| Formula | Space group | Case | measured | Method | Result |
|---|---|---|---|---|---|
| TiMo3S5Se3 | Cm | Sb substituting for Mo (site 3 of 3), 1 in 6 | - | r2SCAN+rVV10 | substitution energy 3.92 eV |
| Ba2Y2O5 | C2/m, #12 | (010) facet, 8.5 Å film | - | HSE06 hybrid DFT | calculated band gap 3.48 eV |
| MgZn3O4 | C2/m, #12 | (001) facet, 11.1 Å film | MgZn3O4 (alloy, P63mc): band gap 3.83 eV (film, optical absorption) | HSE06 hybrid DFT | calculated smallest direct gap 3.300 eV |
| In3P2As | Pmn21, #31 | (100) facet, 10.5 Å film | - | HSE06 hybrid DFT | surface energy 0.62 J/m2 |